Simulation summary

* Ti5Ir6Zn [Immm]: r2SCAN heat of formation -0.9 eV per atom
* ordered In0.8Al0.1Ga0.1As [Cm]: r2SCAN average electron effective mass 0.02 mₑ
* As2 Mo1 Ta1 [P-3m1], (10-10) surface, slab thickness = 11.5 Å: HSE06 (remark: doubtful: it includes the strain energy of another functional's geometry) surface energy 1.5 J m-2
* cubic zirconium pyrovanadate [Pa-3], Ti-on-vanadium substitution (Ti(V)), substituted fraction x = 1/8: r2SCAN lattice parameter a 8.954 angstrom, mean dopant-site bond length (CN = 4) 1.803 angstrom, relative change in volume per atom 0.903 %
* MnCoSe2 [P-4m2], sheet, 1 layer: rVV10+SOC (remark: doubtful) work function Φ 4.4 eV
* In3 Pt2 Y2 [C2/m]: PET-OMAD-S (machine-learned potential) (remark: without LO-TO splitting) maximum zone-center phonon frequency (no LO-TO splitting) 171 cm^-1
* ordered Ga0.75Al0.25P0.75Sb0.25 [P3m1], Ge-on-Ga substitution (Ge(Ga)) (site 2 of 6), substituted fraction x = 1/18: LDA (remark: doubtful: it includes the strain energy of another functional's geometry) substitution energy 1.1 eV
* Co3 Sc2 Si1 [P63/mmc], (10-10) surface, slab thickness = 8.6 Å: r2SCAN (remark: doubtful) work function Φ 3.7 eV
* Al1 Au4 [Cmmm]: MS-B86bl density of states within about 0.2 eV of the Fermi energy 0.288 states/eV per atom
* titanium(IV) telluride [R-3m], neutral Ti vacancy defect (Vac(Ti)), titanium-rich, 36 atoms/cell: HSE06+D3(BJ) (remark: doubtful: it includes the strain energy of another functional's geometry) defect formation energy 4.4 eV
* Mo1 O6 Ra2 Y1 [Fm-3m], (110) surface, slab thickness = 8.9 Å: r2SCAN+rVV10 density of states within about 0.2 eV of the Fermi energy 0.510 states/eV per atom
* yttrium trifluoride [P-3c1], Ca-on-Y substitution (Ca(Y)), substituted fraction x = 1/6: MGGAC net μ_spin per cell 1 μB, maximum local spin moment 0.094 μB
* In4 Y3 [R-3], neutral B interstitial defect (B(i)), yttrium-rich, 28 atoms/cell: r2SCAN+SOC (remark: doubtful: it includes the strain energy of another functional's geometry) defect formation energy 1.2 eV
* PbSnO3 [C2/m], (100) surface, 12.5 Å film: MVS calculated energy band gap 2.4 eV; vs experiment: bulk PbSnO3 (Fd-3m): band gap 2.8 eV (powder, UV-vis diffuse reflectance)
* Rh1 Ta5 [Cmmm], (010) surface, slab thickness = 20.3 Å: PBEsol surface energy 3.0 J m-2
* In2 N1 Ti6, slab cut parallel to the (111) plane, thickness ≈ 10 Å, indices referred to the ordered cell, Sc substituted for the outermost In: PBEsol work function Φ 4.1 eV
* Ag2 Ba1 [P6/mmm], (11-20) surface, slab thickness = 12.0 Å: HSE12 work function Φ 2.8 eV
* Cu2 S5 Sb2, Cd-on-Sb substitution (Cd(Sb)) in a sheet, substituted fraction x = 1/8: PBEsol (remark: doubtful) work function Φ 5.8 eV
* B2 CoFe, Ge-on-Fe substitution (Ge(Fe)), substituted fraction x = 1/16: r2SCAN substitution energy 0.1 eV
* V3MoMn4 [Pmmm]: PBEsol calculated energy band gap 0.0 eV
* half-Heusler VRuSb, (110) surface, slab thickness = 8.4 Å: HISS ionisation energy 4.8 eV
* La2 S1 Te2 [Cmc21], (110) surface, slab thickness = 8.7 Å: rev-vdW-DF2 electron affinity (EA) 4.0 eV
* SrPd2GaSn [P4/nmm], (100) surface, 9.2 Å film: vdW-DF3-opt1 work function Φ 3.9 eV
* Ga2Al3N4P [R3m]: r2SCAN-L density of states within about 0.4 eV of the Fermi energy 0.065 states/eV per atom